Simulation summary

1. Ba4Bi2O (I4/mmm): PBEsol+D3(BJ) theoretical smallest direct gap 0.467 eV
2. WTiN2 (R-3m), at 3 GPa: DFT (PBEsol) density of states within about 0.2 eV of the Fermi level 0.509 states/eV per atom, mean Fermi velocity 6.179 10⁵ m/s
3. YNbO4 (P21/c): vdW-DF (remark: doubtful) mean electron effective mass 0.70 m_e
4. MoNi (P-6m2): DFT (PBEsol) (remark: doubtful) density of states within about 0.2 eV of the Fermi level 0.946 states/eV per atom
5. PbI2 (P4_2/mnm): DFT (PBE) volume 47.9 Å³/atom; vs measured: PbI2 (R-3m): volume = 41.84 Å³/atom (diffraction)
6. MoO3, sheet, +1.5% biaxial strain in its plane: GLLB-SC theoretical smallest direct gap 4.372 eV
7. Be (P6_3/mmc), -0.8% biaxial strain in the (0001) plane: DFT (PBEsol) (remark: without LO-TO splitting) highest zone-center phonon frequency 705 cm-1
8. PdPt3Ge2Si2 (Pm): PET-MAD-S 1.6 (machine-learned potential) lowest optical phonon at the zone centre (negative if imaginary) 37.69 cm⁻¹
9. SnGeSi4N8 (Pm), -3% uniaxial strain along [001]: HSE06@PBE theoretical band gap 4.19 eV
10. tetragonal FeSi2: MACE-MPA-0 (machine-learned potential) (remark: without LO-TO splitting) highest zone-center phonon frequency 459 cm-1
11. Sn4AsF4Cl (Cm), at 1.5 GPa: hybrid DFT (HSE06) (remark: doubtful: the step to a band edge, which was taken from another method's bands, may not hold here) theoretical smallest direct gap 0.769 eV
12. In3ScO6 (R3): DFT (LDA) mean electron effective mass 0.27 m_e
13. alpha-quartz SiO2 (P3_221), +2.4% biaxial strain in the (0001) plane: DFT (PBEsol) volume 12.5 Å³/atom; vs measured: unstrained SiO2 (P3221): volume = 12.58 Å³/atom (298 K, diffraction)
14. CrMo3N4 (P2/m), +2% biaxial strain in the (001) plane: DFT (PBE) (remark: doubtful) density of states within about 0.2 eV of the Fermi level 0.537 states/eV per atom, energy relative to the unstrained cell 15.36 meV/atom, mean in-plane stress, positive in tension 12.25 GPa
15. Sn3TiS5Se3 (P3m1), +1.2% uniaxial strain along [1-100]: PBE+D3(BJ) (remark: doubtful: the cells may differ in a second way, such as a distortion that only some of them made, so their differences needn't come from the stated change) mean distance to the nearest neighbour 2.569 Å
16. Rb2AgSbBr6 (Fm-3m), on the lattice of K2AgSbBr6: DFT (PBEsol) mean electron effective mass 0.26 m_e
17. NiAs-type SnPt, +1% uniaxial strain along [11-20]: WC (remark: doubtful: it includes the strain energy of another functional's geometry) energy relative to the unstrained cell 1.329 meV/atom
18. AlGa3P4 (Amm2), -0.75% biaxial strain in the (001) plane: GW (G0W0@PBE) theoretical band gap 2.10 eV
19. CaCd2As2 (P-3m1), -1.5% biaxial strain in the (0001) plane: DFT (r2SCAN) lowest optical phonon at the zone centre (negative if imaginary) 65.24 cm⁻¹
20. RuMo2 (Fm-3m): DFT (LDA) density of states within about 0.2 eV of the Fermi level 1.142 states/eV per atom, mean Fermi velocity 4.146 10⁵ m/s
21. AlCuCo (F-43m): EAM (force field) shear modulus (Hill average) 4.50 GPa, Young's modulus (Hill average) 13.34 GPa, elastic constant C11 126.8 GPa, elastic constant C12 106.6 GPa, elastic constant C44 2.44 GPa, Poisson's ratio (Hill average) 0.480
22. YSc3Al2N6 (C2): DFT (r2SCAN) volume 11.0 Å³/atom
23. cubic VCaO3, at 12 GPa: PET-OMat-S (machine-learned potential) volume 10.7 Å³/atom
24. Zn2SnMgO4 (C2/m): revPBE+U mean electron effective mass 0.69 m_e
25. Mg2GaAl3O8 (Cm), +1.5% uniaxial strain along [010]: PBE0@PBE theoretical band gap 5.80 eV
26. Ga3As2Sb (P3m1): DFT (PBEsol) volume 24.6 Å³/atom
27. AlLiTe2 (Amm2): r2SCAN+D3(BJ)-ATM formation energy -0.57 eV/atom
28. rock salt SnS: DFT (PBEsol) shear modulus (Hill average) 33.76 GPa, Young's modulus (Hill average) 85.46 GPa, elastic constant C11 155.2 GPa, elastic constant C12 13.67 GPa, elastic constant C44 19.53 GPa, Poisson's ratio (Hill average) 0.266; vs measured: SnS (Pnma): shear modulus = 23.11 GPa (polycrystal, 97% dense, ultrasonic speeds), Young's modulus = 39.6 GPa (ultrasonic pulse echo), Poisson's ratio = 0.37 (ultrasonic pulse echo)
29. Sc2BN3 (P-3m1): MACE-MPA-0 (machine-learned potential) volume 9.7 Å³/atom
30. C40 TaSi2 (P6_422): WC density of states within about 0.2 eV of the Fermi level 0.354 states/eV per atom
31. FeCo2Pd5 (Pm): PW91 net magnetic moment 1.03 μB/atom
32. 10H-SiC (P3m1), +2.4% biaxial strain in the (0001) plane: MEAM (force field) volume 10.8 Å³/atom; vs measured: unstrained SiC (P3m1): volume = 10.34 Å³/atom (diffraction)